{"compound": "(10-10)-oriented NaICl2 surface", "space_group": "P6_3/mmc", "system": "thickness t = 7.6 Å", "method": "GGA-PBEsol", "ionization energy [eV]": 6.08}
{"compound": "(100)-oriented TaNa3S4 surface", "space_group": "I-42m", "system": "thickness t = 12.3 Å", "method": "r²SCAN", "ionization energy [eV]": 5.53}
{"compound": "CdSe", "space_group": "P42/mnm", "system": "(101) surface, 11.2 Å film", "measured": "CdSe (P63mc): ionisation energy = 6.6 eV (photoemission threshold)", "method": "HISS", "ionization energy [eV]": 6.58}
{"compound": "Rb2OsO4", "space_group": "I-42m", "system": "(101) surface, 15.2 Å film", "method": "HSE06", "ionization energy [eV]": 4.54}
{"compound": "Li2AgAsS4", "space_group": "I-42m", "system": "(100) surface, 8.3 Å film", "method": "GGA-PBEsol", "ionization energy [eV]": 5.62}
{"compound": "(11-20)-oriented SnHgSe surface", "space_group": "P3m1", "system": "thickness t = 4.1 Å", "method": "LDA", "ionization energy [eV]": 5.02}
{"compound": "LiLaAg2P2", "system": "(10-10) film, about 15 Å thick (on the ordered crystal's own axes), with Au for the outermost Ag", "method": "GGA-PBEsol", "ionization energy [eV]": 3.53}
{"compound": "(11-20)-oriented MoZnF6 surface", "space_group": "R-3", "system": "thickness t = 5.2 Å", "method": "HSE06", "ionization energy [eV]": 7.57}
{"compound": "(110)-oriented Sn2BaO3 surface", "space_group": "C2/c", "system": "thickness t = 5.0 Å", "method": "r²SCAN", "ionization energy [eV]": 4.86}
{"compound": "(100)-oriented Ca4SrS5 surface", "space_group": "C2/m", "system": "thickness t = 17.5 Å", "method": "r²SCAN", "ionization energy [eV]": 4.55}
{"compound": "(010)-oriented Sc2Te3 surface", "space_group": "C2/c", "system": "thickness t = 18.3 Å", "method": "HSE06", "ionization energy [eV]": 5.28}
{"compound": "(100)-oriented SnSrS2 surface", "space_group": "P2_1/m", "system": "thickness t = 8.4 Å", "method": "GGA-PBEsol", "ionization energy [eV]": 4.47}
{"compound": "(001)-oriented NaCl surface", "system": "thickness t = 14.0 Å", "measured": "NaCl (Fm-3m): ionisation energy = 8.54 eV (photoelectric threshold)", "method": "MS2", "ionization energy [eV]": 6.92}
{"compound": "(110)-oriented ZnMgSe2 surface", "space_group": "I-42d", "system": "thickness t = 8.2 Å", "method": "GGA-PBEsol", "ionization energy [eV]": 6.02}
{"compound": "(010)-oriented Cd3MgTe4 surface", "space_group": "Cm", "system": "thickness t = 4.6 Å", "method": "r²SCAN", "ionization energy [eV]": 5.93}
{"compound": "ZrBrCl", "system": "neutral Cl-on-Br antisite in a sheet, periodic cell with 36 atoms", "method": "r²SCAN", "remark": "doubtful", "ionization energy [eV]": 4.21}
{"compound": "Sn4TiS9Se", "space_group": "Cm", "system": "atomically thin sheet, 2-layer", "method": "LDA", "ionization energy [eV]": 6.16}
{"compound": "(110)-oriented Ge3Si surface", "space_group": "I-42d", "system": "4.0 Å slab, dangling bonds saturated with H", "method": "r2SCAN+D3(BJ)", "ionization energy [eV]": 5.04}
{"compound": "SnZrHf2S8", "space_group": "Pm", "system": "atomically thin sheet, 2-layer", "method": "vdW-DF-C09", "ionization energy [eV]": 6.56}
{"compound": "ScInAl2N4", "space_group": "C2/m", "system": "(010) surface, 6.1 Å film", "method": "GGA-PBEsol", "ionization energy [eV]": 4.34}
{"compound": "(100)-oriented ZnCd4S4Te surface", "space_group": "I-4m2", "system": "thickness t = 4.1 Å", "method": "HSE06", "ionization energy [eV]": 5.60}
{"compound": "(100)-oriented Al2GaAs3 surface", "space_group": "Pmn2_1", "system": "thickness t = 4.0 Å", "method": "r²SCAN", "ionization energy [eV]": 5.79}
{"compound": "CaGeO3 perovskite", "space_group": "Pnma", "system": "(100) surface, 5.3 Å film", "method": "r²SCAN", "ionization energy [eV]": 5.47}
{"compound": "CuS2C2O6F6", "space_group": "P-1", "system": "atomically thin sheet, 2-layer", "method": "r2SCAN+D4", "ionization energy [eV]": 6.88}